{"formula": "orthorhombic cobalt gallate", "sg": "Imma", "xc": "HSE06+D3", "Co spin moment [μB]": 2.59}
{"formula": "CoB", "sg": "Pnma", "xc": "vdW-DF2", "Co spin moment [μB]": 0.00}
{"formula": "cubic GaFeCo2", "sg": "Fm-3m", "xc": "HSEsol", "Co spin moment [μB]": 1.46, "Fe spin moment [μB]": 3.18}
{"formula": "Co2Al5", "sg": "P63/mmc", "xc": "AM05", "Co spin moment [μB]": 0.00}
{"formula": "spinel cobalt(II) chromite", "xc": "HSE06+D3", "remark": "D3 may have made this false", "Co spin moment [μB]": 2.49, "Cr spin moment [μB]": 2.45}
{"formula": "alpha-cobalt diiodide", "xc": "revPBE", "remark": "it relaxed far from the starting structure", "Co spin moment [μB]": 2.38}
{"formula": "orthorhombic cobalt(II) orthosilicate", "sg": "Pnma", "expt.": "ordered moment = 3.37 μB (olivine, single crystal, for Co, 2.5 K, Co2 site (x,1/4,z), total moment, single-crystal neutron diffraction)", "xc": "revTPSS", "Co spin moment [μB]": 2.53}
{"formula": "garnet-type Al2Co3Si3O12", "xc": "BEEF-vdW", "Co spin moment [μB]": 2.58}
{"formula": "orthorhombic CoLuC2", "sg": "Amm2", "xc": "HSE06+D3", "Co spin moment [μB]": 0.00}
{"formula": "hcp cobalt metal", "expt.": "ordered moment = 1.71 μB (powder, for Co)", "xc": "GGA-PBE", "Co spin moment [μB]": 1.69}
{"formula": "Ba2CoWO6", "sg": "Fm-3m", "expt.": "ordered moment = 2 μB (cubic double perovskite, rock-salt ordered, powder, for Co, 2 K, neutron diffraction)", "xc": "PBE0", "Co spin moment [μB]": 2.67}
{"formula": "tetragonal CoLaGe3", "sg": "I4mm", "xc": "vdW-DF3-opt2", "Co spin moment [μB]": 0.00}